| Compound | Symmetry | Case | observed | Method | Remark | Result |
|---|---|---|---|---|---|---|
| B2 RhAl | Pm-3m | at 1.5 GPa | - | DFT (r2SCAN) | - | DOS within ~0.2 eV of EF 0.237 states/eV per atom; Fermi-surface average of vF 6.169 10⁵ m/s; direction-averaged Drude plasma frequency 4.992 eV; ⟨ρλ⟩ (orientational average) 17.38 10⁻¹⁶ Ω m² |
| zirconium niobium molybdenum carbide ZrNbMoC2 | #160 | - | - | DFT-PBEsol | - | DOS within ~0.2 eV of EF 0.299 states/eV per atom; Hill shear modulus 128.0 GPa; E_VRH 324.7 GPa; C11 442.6 GPa; C12 103.8 GPa; C13 145.8 GPa |
| fluorite-type LuH2 | #225 | pressure: 2 GPa | - | DFT-PBE | - | DOS within ~0.2 eV of EF 0.191 states/eV per atom; Fermi-surface average of vF 7.271 10⁵ m/s |
| CaGa2 intermetallic | #166 | - | - | DFT-PBEsol | - | DOS within ~0.2 eV of EF 0.485 states/eV per atom; Fermi-surface average of vF 7.013 10⁵ m/s |
| WRu2Al intermetallic | #225 | - | - | DFT-PBEsol | doubtful: the average over energy may be far from the value at the Fermi level itself, and can even change the other way | DOS within ~0.2 eV of EF 1.148 states/eV per atom |
| fcc Pd | - | +1.12% [110]/[001] shear strain | unstrained Pd (Fm-3m): plasma energy 6.5 eV (crystalline, Drude fit) | AM05 | - | DOS within ~0.2 eV of EF 2.112 states/eV per atom; Fermi-surface average of vF 2.962 10⁵ m/s; direction-averaged Drude plasma frequency 7.511 eV; ⟨ρλ⟩ (orientational average) 3.999 10⁻¹⁶ Ω m²; elastic strain energy 0.426 meV per atom; shear stress component 0.876 GPa |
| B2 CdAg | - | pressure: 1.5 GPa | - | DFT-PBEsol | - | DOS within ~0.2 eV of EF 0.247 states/eV per atom; Fermi-surface average of vF 14.66 10⁵ m/s; direction-averaged Drude plasma frequency 9.304 eV; ⟨ρλ⟩ (orientational average) 8.782 10⁻¹⁶ Ω m² |
| ZrTiN2 | R3m | - | - | DFT-PBE | - | DOS within ~0.2 eV of EF 0.425 states/eV per atom; Fermi-surface average of vF 4.228 10⁵ m/s |
| AgAl3 | Pm-3m | on the lattice of CuAl3 | - | DFT (r2SCAN) | - | DOS within ~0.2 eV of EF 0.325 states/eV per atom |
| W2RuAl5 intermetallic | #123 | - | - | DFT (LDA) | - | DOS within ~0.2 eV of EF 0.562 states/eV per atom |
| CdCuP | P63/mmc | - | - | PBE+D3(BJ) | - | DOS within ~0.2 eV of EF 0.272 states/eV per atom |
| bcc Ta | - | - | - | DFT-PBEsol | - | DOS within ~0.2 eV of EF 1.306 states/eV per atom; Fermi-surface average of vF 6.119 10⁵ m/s |
| PdAl | P213 | - | - | DFT (r2SCAN) | - | DOS within ~0.2 eV of EF 0.233 states/eV per atom |
| fluorite-type In2Au | - | - | - | DFT-PBE | - | DOS within ~0.2 eV of EF 0.342 states/eV per atom; Fermi-surface average of vF 11.61 10⁵ m/s |
| PdSiGe | #119 | lattice parameters set to PdPtGe values | - | DFT-PBEsol | - | DOS within ~0.2 eV of EF 0.390 states/eV per atom; Fermi-surface average of vF 6.320 10⁵ m/s; direction-averaged Drude plasma frequency 5.723 eV; ħω_p,ab 5.705 eV; c-axis Drude plasma frequency 5.758 eV; ⟨ρλ⟩ (orientational average) 11.46 10⁻¹⁶ Ω m² |
| CaGe | Cmcm | - | - | DFT-PBEsol | - | DOS within ~0.2 eV of EF 0.438 states/eV per atom; Fermi-surface average of vF 4.244 10⁵ m/s; Hill shear modulus 36.79 GPa; E_VRH 88.96 GPa; ν_VRH 0.209; polycrystalline P-wave velocity 5.068 km s⁻¹ |
| lanthanum aluminum germanide LaAlGe | #109 | (001) biaxial strain, ε = +3.6% | - | revPBE+D3(BJ) | - | DOS within ~0.2 eV of EF 0.265 states/eV per atom; elastic strain energy 23.70 meV per atom; average of the two in-plane principal stresses (tension taken as positive) 4.189 GPa |
| ZrTaC2 | P4/mmm | - | - | DFT-PBE | - | DOS within ~0.2 eV of EF 0.281 states/eV per atom; Fermi-surface average of vF 7.645 10⁵ m/s |
| alpha-WC | - | uniaxial strain ε = -2.4% along [0001] | - | DFT-PBEsol | - | DOS within ~0.2 eV of EF 0.158 states/eV per atom; Fermi-surface average of vF 5.487 10⁵ m/s; direction-averaged Drude plasma frequency 3.568 eV; ħω_p,ab 3.827 eV; c-axis Drude plasma frequency 2.982 eV; ⟨ρλ⟩ (orientational average) 22.18 10⁻¹⁶ Ω m² |
| AlB2-type ZrB2 | P6/mmm | at 5 GPa | - | PBEsol+SOC | - | DOS within ~0.2 eV of EF 0.097 states/eV per atom |
| AlB2 | P6/mmm | - | - | DFT-PBEsol | - | DOS within ~0.2 eV of EF 0.124 states/eV per atom; direction-averaged Drude plasma frequency 9.040 eV; ħω_p,ab 8.361 eV; c-axis Drude plasma frequency 10.26 eV; ⟨ρλ⟩ (orientational average) 9.002 10⁻¹⁶ Ω m²; basal-plane ρλ 10.82 10⁻¹⁶ Ω m² |
| L12 MgAg3 | Pm-3m | -2.4% biaxial strain in the (001) plane | - | DFT-PBEsol | - | DOS within ~0.2 eV of EF 0.275 states/eV per atom; Fermi-surface average of vF 11.81 10⁵ m/s; direction-averaged Drude plasma frequency 8.720 eV; ħω_p,ab 8.590 eV; c-axis Drude plasma frequency 8.973 eV; ⟨ρλ⟩ (orientational average) 8.452 10⁻¹⁶ Ω m² |
| tungsten tantalum carbide WTaC2 | #44 | - | - | DFT-PBEsol | - | DOS within ~0.2 eV of EF 0.570 states/eV per atom; Fermi-surface average of vF 3.370 10⁵ m/s; direction-averaged Drude plasma frequency 4.491 eV; ⟨ρλ⟩ (orientational average) 9.857 10⁻¹⁶ Ω m² |
| Ge2Sn | I41/amd | - | - | DFT-PBEsol | - | DOS within ~0.2 eV of EF 0.085 states/eV per atom; Hill shear modulus 33.09 GPa; E_VRH 82.91 GPa; C11 102.4 GPa; C12 24.80 GPa; C13 40.01 GPa |
| body-centered tetragonal In | - | - | C11 45.3 GPa (tetragonal, single crystal), C12 39.4 GPa (tetragonal, single crystal, 300 K, adiabatic), C13 41.2 GPa (tetragonal, single crystal), C33 45.1 GPa (tetragonal, single crystal) | DFT (r2SCAN) | - | DOS within ~0.2 eV of EF 0.413 states/eV per atom; Fermi-surface average of vF 16.00 10⁵ m/s; C11 47.86 GPa; C12 39.05 GPa; C13 39.20 GPa; C33 47.68 GPa |
| rock-salt YS | #225 | - | - | DFT-PBE | - | DOS within ~0.2 eV of EF 0.465 states/eV per atom; Fermi-surface average of vF 8.567 10⁵ m/s; direction-averaged Drude plasma frequency 6.753 eV; ⟨ρλ⟩ (orientational average) 9.954 10⁻¹⁶ Ω m² |
| Al | #225 | pressure: 15 GPa | Al (Fm-3m) at ambient pressure: plasma energy 15.2 eV (from fit of measured dielectric function to free-electron model, optical), product of resistivity and mean free path 7.6 10⁻¹⁶ Ω m² (single crystal, by Fuchs' model, residual resistivity against thickness) | DFT (r2SCAN) | - | DOS within ~0.2 eV of EF 0.304 states/eV per atom; Fermi-surface average of vF 15.96 10⁵ m/s; direction-averaged Drude plasma frequency 12.53 eV; ⟨ρλ⟩ (orientational average) 5.505 10⁻¹⁶ Ω m² |
| AgCuSn2 intermetallic | #164 | - | - | DFT-PBEsol | - | DOS within ~0.2 eV of EF 0.340 states/eV per atom; Fermi-surface average of vF 10.65 10⁵ m/s; Hill shear modulus 30.34 GPa; E_VRH 81.17 GPa; C11 116.9 GPa; C12 74.20 GPa |
| Ir3Si | Pm-3m | - | - | DFT (r2SCAN) | - | DOS within ~0.2 eV of EF 0.940 states/eV per atom; Fermi-surface average of vF 2.871 10⁵ m/s; direction-averaged Drude plasma frequency 4.949 eV; ⟨ρλ⟩ (orientational average) 8.574 10⁻¹⁶ Ω m² |
| TiWIrCu intermetallic | #99 | - | - | DFT (r2SCAN) | - | DOS within ~0.2 eV of EF 0.673 states/eV per atom; Fermi-surface average of vF 2.698 10⁵ m/s; direction-averaged Drude plasma frequency 3.569 eV; ħω_p,ab 3.902 eV; c-axis Drude plasma frequency 2.786 eV; ⟨ρλ⟩ (orientational average) 13.15 10⁻¹⁶ Ω m² |
| C15 Al2La | - | - | - | vdW-DF2 | - | DOS within ~0.2 eV of EF 0.631 states/eV per atom |
| TaWMo intermetallic | #107 | - | - | DFT-PBE | - | DOS within ~0.2 eV of EF 0.384 states/eV per atom; Fermi-surface average of vF 7.957 10⁵ m/s; direction-averaged Drude plasma frequency 6.725 eV; ħω_p,ab 6.941 eV; c-axis Drude plasma frequency 6.271 eV; ⟨ρλ⟩ (orientational average) 9.722 10⁻¹⁶ Ω m² |